Simulation summary

We ran DFT-r2SCAN on LuScSi2O7 [C2] (at 8 GPa) and found that its directionally averaged hole effective mass (harmonic mean) is 2.750 m0.

We ran DFT-r2SCAN on Pb2SnTiO6 [Fm-3m] and found that its directionally averaged hole effective mass (harmonic mean) is 0.572 m0.

When Na2Si2O5 (disodium disilicate) [Ccc2] (+1% biaxial strain in the (001) plane) is calculated with DFT-PBE (remark: doubtful), the directionally averaged hole effective mass (harmonic mean) is 3.906 m0.

When Si2GeO6 [C222] (-1% biaxial strain in the (001) plane) is calculated with PBE+D3(BJ) (remark: doubtful), the directionally averaged hole effective mass (harmonic mean) is 2.542 m0.

When Sc2O2Se [I4/mmm] is calculated with mBJ, the directionally averaged hole effective mass (harmonic mean) is 0.555 m0.

We ran r2SCAN+rVV10 on defect chalcopyrite CdAl2Te4 [I-4] (+1.5% biaxial strain in the (001) plane) and found that its directionally averaged hole effective mass (harmonic mean) is 0.317 m0.

When MnS (manganous sulfide) [Cmc2_1] (+1.5% uniaxial strain along [100]) is calculated with DFT-r2SCAN (remark: doubtful), the directionally averaged hole effective mass (harmonic mean) is 0.942 m0.

We ran GLLB-SC on zinc-blende CdTe [F-43m] (+2.4% uniaxial strain along [110]) and found that its directionally averaged hole effective mass (harmonic mean) is 0.199 m0. As measured, unstrained CdTe (F-43m) has a hole mass of 0.72 mₑ (of the heavy hole).